DFT results

crystal  space group  system  theory  remark  result  measured
YNaSeS  Cm, no. 8  -  LDA (VWN)  doubtful: it includes the strain energy of another functional's geometry  enthalpy of mixing ΔH$_{mix}$ from the R$\bar{3}$m end members NaYS$_2$ and NaYSe$_2$ 5.245 meV per atom  -
zinc-blende aluminum arsenide  -  Si$_{As}$ defect, 1 out of 16  DFT-PBE  -  substitution energy E$_{sub}$ 2.03 eV  -
AgCo (11$\bar{2}$0)  P$\bar{6}$m2, no. 187  d$_{slab}$ = 8.0 Å  MACE-MPA-0 (machine-learned potential)  -  E$_{surf}$ 0.74 J/m²  -
hcp iridium (10$\bar{1}$0)  -  d$_{slab}$ = 14.3 Å  WC  -  calculated energy gap 0.00 eV  bulk Ir (fcc, Fm-3m): band gap = 0 eV (a metal, no gap)
Hg$_2$STe (11$\bar{2}$0)  P3m1, no. 156  d$_{slab}$ = 8.8 Å  DFT-HSE06  -  calculated energy gap 1.53 eV  -
Al$_2$GaPAs$_2$ (11$\bar{2}$0)  P3m1, no. 156  d$_{slab}$ = 4.0 Å  HSE06@PBE  -  E$_{vac}$ − E$_{VBM}$ 6.02 eV  -
MoTiN$_2$  P6$_3$/mmc, no. 194  -  PET-OMAD-S (machine-learned potential)  -  atomic volume 9.6 Å^3/atom  -
PbSi$_5$  P3m1, no. 156  -  DFT (LDA)  doubtful: it includes the strain energy of another functional's geometry  formation energy from the elements 0.23 eV atom⁻¹  -
VZrS$_4$  P$\bar{6}$m2, no. 187  ε$_{biaxial}$ = +1%, strain plane (0001)  DFT (LDA)  -  average DOS within approximately ±0.4 eV of the Fermi level 0.504 states/eV per atom; spin polarization around the Fermi energy -12.57 %; largest atomic spin magnetic moment 0.619 μB  -
TaVNbTiO$_8$  Pm, no. 6  -  WC  -  average DOS within approximately ±0.4 eV of the Fermi level 0.390 states/eV per atom; spin polarization around the Fermi energy 45.95 %; largest atomic spin magnetic moment 1.580 μB  -
WTaS$_2$Se$_2$  P3m1, no. 156  V$_{S}^{×}$ defect (next to 3 Ta), supercell of 24 atoms  PBE+D3(BJ)  -  average nearest-neighbor outward relaxation at the defect site -0.083 Å; largest displacement magnitude among host-lattice atoms 0.108 Å  -
α-hafnium (11$\bar{2}$0)  -  d$_{slab}$ = 6.4 Å  DFT-PBE  -  work function φ 3.15 eV  Hf (hcp, P63/mmc): work function = 3.9 eV (photoemission)
TlCu$_2$Se$_2$  I4/mmm, no. 139  S$_{Se}$ defect, 10% S-doped  LAK  -  average DOS within approximately ±0.4 eV of the Fermi level 0.494 states/eV per atom  -
KF  Fm-3m  -  PBE+D3  -  calculated largest gap near E$_F$ 6.329 eV; calculated occupied-unoccupied gap 6.329 eV  band gap = 10.8 eV
Li12WMoN8  P-4m2  neutral Li vacancy (site 1 of 4), 44-atom cell, from the pure elements  PET-OMat-S (machine-learned potential)  -  defect formation energy 2.35 eV  -
Sc$_4$SeS$_5$  -  sheet  DFT-r2SCAN  doubtful  electron affinity 5.23 eV  -